- Mo6W5Ta(001) surface [No. 71], 13.4 Å thick film: DFT (PBEsol) electronic density of states near the Fermi level (within about 0.2 eV) 0.639 states/eV per atom
- CuSr [No. 166]: r2SCAN+SOC (remark: doubtful: it includes the strain energy of another functional's geometry) ΔEf -0.08 eV per atom
- PdCa3(010) surface [No. 62], 9.6 Å thick film: DFT (PBEsol) surface formation energy 0.57 J/m2
- Mo4NbTa2Ti(11-20) surface [No. 166], 4.5 Å thick film: r2SCAN+SOC electronic density of states near the Fermi level (within about 0.2 eV) 1.262 states/eV per atom
- ordered Sn0.5Ge0.5S0.5Te0.5 [No. 6], sheet, number of layers: 1: HISS (remark: doubtful) E_vac − E_VBM 5.03 eV
- La8Sb5S3 [No. 166]: DFT (r2SCAN) ΔEf -1.84 eV per atom
- Al6S2OSe6 [Imm2]: MACE-MPA-0 (machine-learned potential) VRH shear modulus G 21.90 GPa, modulus of elasticity (Hill average) 53.63 GPa, Γ-point frequency of the computational cell's topmost phonon branch 926.8 1/cm, ΔH_mix relative to Al2SSe2 (Imm2) and Al2OSe2 (Imm2) -0.832 meV atom⁻¹, ν (Hill average) 0.225, polycrystalline longitudinal elastic wave velocity vl 4.361 km s⁻¹
- MgS(101) surface [No. 136], 10.5 Å thick film: revTPSS theoretical Eg^dir 3.426 eV
- ordered Ga0.5Al0.5As(11-20) surface [No. 164], 7.5 Å thick film: r2SCAN+rVV10+SOC (remark: doubtful: it includes the strain energy of another functional's geometry) surface formation energy 0.48 J/m2
- La6Te3SeS2 [C2/m]: PET-MAD-S 1.6 (machine-learned potential) (remark: without LO-TO splitting) highest Γ-point phonon frequency 238 1/cm
- Ti2HfSiC4(11-20) surface [No. 156], 8.4 Å thick film: DFT (PBEsol) electron affinity (EA) 3.18 eV
- Au3Pt2Y3 [No. 157], Zr-on-Y substitution, substitution level 1/9: DFT (PBEsol) ΔE_sub 0.62 eV
- BiCdS2Cl [No. 12], neutral Bi-on-Cd antisite defect (next to 6 S), 30-atom supercell: r2SCAN+D3(BJ) largest local spin magnetic moment μ_spin 0.198 μB
- Co3WTi4 [No. 123]: EAM (force field) mean atomic volume 14.9 A^3/atom
- Sc2Ge3S3Te3 [R3m], Mg substituting for Sc (3-fold site), 1 in 6: DFT (LDA) electronic density of states near the Fermi level (within about 0.4 eV) 0.158 states/eV per atom
- YCoSb2 [P4/nmm], (100) surface, 8.5 Å film: hybrid DFT (HSE06) net magnetic moment μ 0.43 μB per atom
- TiK2RbCl6 [No. 148]: HISS theoretical energy gap 4.20 eV
- InGa5P2As4 [Pm]: DFT (PBEsol) bulk modulus B 71 GPa
- Zn2Cd5Se7 [No. 160], Bi-on-Se substitution (site 3 of 7), substitution level 1/21: TM total spin moment per cell 1 μB, largest local spin magnetic moment μ_spin 0.283 μB
- ordered SrPb2I5.5Br0.5 [No. 6]: rVV10 ΔEf -1.37 eV per atom
- Ru5TiSi4(101) surface [No. 123], 11.5 Å thick film: hybrid DFT (HSE06) vacuum work function 4.13 eV
- Sn4MoNb [No. 140], Pb-on-Sn substitution, substitution level 1/16: DFT (PBEsol) electronic density of states near the Fermi level (within about 0.4 eV) 0.596 states/eV per atom
- Cd2P3I(010) surface [No. 15], 13.9 Å thick film: hybrid DFT (HSE06) theoretical energy gap 0.89 eV; vs experiment: bulk Cd2P3I (C2/c): band gap = 1.74 eV (powder)
- CoZrSi [No. 62], Ta-on-Zr substitution, substitution level 1/8: DFT (r2SCAN) electronic density of states near the Fermi level (within about 0.4 eV) 0.640 states/eV per atom
- Zn2HgS2Se(11-20) surface [No. 160], 3.9 Å thick film: DFT (LDA) electron affinity (EA) 3.68 eV
- NiAgCu2 [R-3m]: EAM (force field) lowest optical-branch frequency at the BZ center (negative for an imaginary mode) 52.41 1/cm
- Sn4Te5 [P-3m1]: hybrid DFT (HSE06) (remark: doubtful: it includes the strain energy of another functional's geometry) ΔEf -0.23 eV per atom
- Ra2CuPoO6 [Fm-3m], Se substituting for Po, 1 in 4: DFT (PBEsol) electronic density of states near the Fermi level (within about 0.4 eV) 0.556 states/eV per atom
- ZrCa6Se8 [No. 225], neutral Ca-site vacancy, 30-atom supercell, elemental reference states: DFT (r2SCAN) formation energy 7.07 eV
- CaKBr3 [No. 148]: HSE12 theoretical Eg^dir 6.253 eV
- VNbIn2O8 [No. 82]: hybrid DFT (HSE06) ΔEf -2.19 eV per atom
- SnSi3CGe3(11-20) surface [No. 160], 9.6 Å thick film: DFT (LDA) electronic density of states near the Fermi level (within about 0.2 eV) 0.241 states/eV per atom